AlB5P5As (Pm)
functional: rMS-RPBEl
volume: 13 Å³ per atom

stannite-type Cu2ZnGeSe4, (001)-plane biaxial strain: -2%
functional: LDA
volume: 20 Å³ per atom
measured: unstrained Cu2ZnGeSe4 (I-42m): volume 21.73 Å³/atom (diffraction)

SnSi7 (R3), (0001)-plane biaxial strain: +1.5%
functional: LDA
volume: 19 Å³ per atom

Al4PAs3 (Pmm2), -1.5% axial strain in the [001] direction
functional: PET-MAD-S 1.6 (machine-learned potential)
volume: 22 Å³ per atom

GaAl3N4 (P-43m), (001)-plane biaxial strain: +1.5%
functional: LAK
volume: 11 Å³ per atom

MgCdTe2 (P-4m2)
functional: LAK
volume: 36 Å³ per atom

MgPtAgIn (F-43m)
functional: PBEsol
volume: 17 Å³ per atom

ZrNbSi2Sb2 (P4mm)
functional: r2SCAN
volume: 19 Å³ per atom

W2O3 (R-3c)
functional: HSEsol+SOC
volume: 10 Å³ per atom

Ta2Nb2CN (P3m1), (0001)-plane biaxial strain: +2%
functional: HSE06
volume: 14 Å³ per atom

NbPdGe (P-62m)
functional: AM05
volume: 16 Å³ per atom

CuPN2 (I-42d)
functional: PBEsol
volume: 9 Å³ per atom